DFT results

Crystal & Symmetry & System & Method & Remark & Result & measured \\
\hline
WAu₅ & Cmmm & - & PET-OMAD-S (machine-learned potential) & - & heat of formation 0.33 eV atom⁻¹ & - \\
PbSe & I4/mmm & - & rVV10 & - & volume 30.4 Å3/atom & PbSe (Fm-3m): volume = 28.45 Å³/atom (120 K, diffraction) \\
Rb₃LuBr₆ & R-3 & - & DFT (LDA) & - & volume 36.3 Å3/atom & - \\
Cd₂Mg₂SeTe₃ & R3m & - & PET-OMAD-S (machine-learned potential) & - & bulk elastic modulus 39 GPa & - \\
chalcopyrite CuBSe₂ & I-42d & -1.5% biaxial strain in the (100) plane & DFT (PBEsol) & - & calculated direct band gap 1.250 eV & - \\
V₄Ni & C2/m & on the lattice of V4Rh & DFT (r2SCAN) & without LO-TO splitting & maximum zone-center phonon frequency (no LO-TO splitting) 262 cm⁻¹ & - \\
La2MgZnN & P4/mmm & at 4.5 GPa & DFT (PBEsol) & without LO-TO splitting & maximum zone-center phonon frequency (no LO-TO splitting) 604 cm⁻¹ & - \\
LaBrI₂ & Cmcm & - & r²SCAN+D4 & - & conduction-band effective mass 2.31 m_0 & - \\